Simulation summary

We ran SCAN0 on TiRuFeGe [F-43m] and found that its calculated band gap is 2.37 eV.
We ran B1WC on trigonal Al5InAsSb5 [No. 156] and found that its calculated band gap is 1.32 eV.
When monoclinic CdTa2Cl6 [No. 12] (in the V2CdCl6 lattice) is calculated with HISS, the calculated band gap is 0.00 eV.
When hexagonal InTaTiC [No. 186] (in the TiVInC lattice) is calculated with DFT-r2SCAN, the calculated band gap is 0.00 eV.
When Ba2PI [R-3m] is calculated with DFT-HSE06, the calculated band gap is 1.89 eV.
We ran DFT-HSE06 on Mg2Cu3S4Te [R3m] (-1.5% uniaxial strain along [0001]) and found that its calculated band gap is 0.00 eV.
When monoclinic ordered In0.75Al0.25As [No. 6] (in the In3AlSb4 lattice) is calculated with DFT-HSE06, the calculated band gap is 0.00 eV.
When monoclinic ZnB2O4 [No. 15] is calculated with DFT-HSE06, the calculated band gap is 6.54 eV.
We ran DFT-HSE06 on tetragonal InRu3V2 [No. 123] and found that its calculated band gap is 0.00 eV.
We ran DFT-HSE06 on Ba2Cu [I4/mmm] and found that its calculated band gap is 0.00 eV.
When Mg4ZnS5 [R-3m] is calculated with TASK, the calculated band gap is 3.38 eV.
We ran DFT-HSE06 on BaSrCuO2Se [I4/mmm] (+1.5% biaxial strain in the (001) plane) and found that its calculated band gap is 0.00 eV.
We ran DFT-PBEsol on TiAs [P-6m2] (-1% biaxial strain in the (0001) plane) and found that its calculated band gap is 0.00 eV. In the lab, unstrained TiAs (P63/mmc) shows a band gap of 0 eV (metallic, no gap).
When cubic InPd3C [No. 221] is calculated with DFT-HSE06, the calculated band gap is 0.00 eV.
We ran HISS+SOC on rhombohedral ordered Mg0.2Cd0.2Zn0.6Te [No. 160] and found that its calculated band gap is 2.06 eV.
When ScIn2N3 [P-3m1] (-1.5% biaxial strain in the (0001) plane, other dimensions held) is calculated with QSGW, the calculated band gap is 2.60 eV.
We ran PBE0-1/3 on tetragonal TaKN2 [No. 122] and found that its calculated band gap is 4.96 eV. As measured, TaKN2 (Pbca) has a band gap of 2.5 eV (powder, diffuse reflectance).
When orthorhombic AgLaBaS3 [No. 63] is calculated with DD-r2SCANH, the calculated band gap is 3.18 eV.
When tetragonal AlAgSiS4 [No. 82] is calculated with DFT-HSE06, the calculated band gap is 3.67 eV.
When monoclinic Mn3MgSeTe3 [No. 5] is calculated with DFT-HSE06, the calculated band gap is 2.49 eV.
We ran DFT-HSE06 on CaSrSeTe [R3m] and found that its calculated band gap is 2.46 eV.
When tetragonal HgBeS2 [No. 115] (uniaxially strained by -1.5% along [001]) is calculated with GLLB-SC, the calculated band gap is 2.22 eV.
When cubic GaCa3O [No. 221] (-1.6% equibiaxial strain in (001)) is calculated with WC, the calculated band gap is 0.00 eV.
When triclinic WLu5LaO12 [No. 1] is calculated with HSE12+SOC, the calculated band gap is 4.74 eV.
When tetragonal WVZr [No. 129] (in the TiVW lattice) is calculated with DFT-HSE06, the calculated band gap is 0.00 eV.
When tetragonal V3HfP2 [No. 107] (-0.75% equibiaxial strain in (110)) is calculated with DFT-HSE06, the calculated band gap is 0.00 eV.
We ran DFT-HSE06 on tetragonal AlCuO2 [No. 122] (remark: doubtful) and found that its calculated band gap is 1.56 eV.
When tetragonal ordered In0.4Ga0.4Al0.2As [No. 119] is calculated with r2SCANh+SOC, the calculated band gap is 1.15 eV.
When cubic Ir3Mn [No. 221] is calculated with DFT-HSE06, the calculated band gap is 0.00 eV.
We ran vdW-DF3-opt1 on trigonal Au2Pt2Mo [No. 164] (uniaxially strained by -1% along [1-100]) and found that its calculated band gap is 0.00 eV.
We ran LMBJ on rhombohedral Mg4S5O3 [No. 146] and found that its calculated band gap is 3.38 eV.
We ran HSEsol on tetragonal Ni2TaSi2 [No. 139] (in the HfNi2Si2 lattice) and found that its calculated band gap is 0.00 eV.